BeTe [F-43m] (-1.5% uniaxial strain along [110]) was studied in hybrid DFT (HSE06) (remark: without LO-TO splitting), where its maximum zone-center phonon frequency (no LO-TO splitting) equals 485 cm-1. Experimentally, BeTe (F-43m) has a highest zone-centre phonon of 461 cm⁻¹ (film, Raman scattering).
MnTe [Cmc21] (+2.4% biaxial strain in the (100) plane, other dimensions held) was studied in hybrid DFT (HSE06), where its net magnetic moment μ equals 0.00 μB per atom.
IrSnTe [P21/c] was studied in DFT (PBEsol) (remark: without LO-TO splitting), where its maximum zone-center phonon frequency (no LO-TO splitting) equals 225 cm-1.
Zr2TaSiC4 [P3m1] (+3% biaxial strain in the (11-20) plane) was studied in DFT (r2SCAN), where its D(E) averaged from about 0.2 eV below to about 0.2 eV above EF equals 0.393 states/eV per atom, its strain energy equals 24.47 meV atom⁻¹ and its mean in-plane stress σ∥ (positive = tensile) equals 8.988 GPa.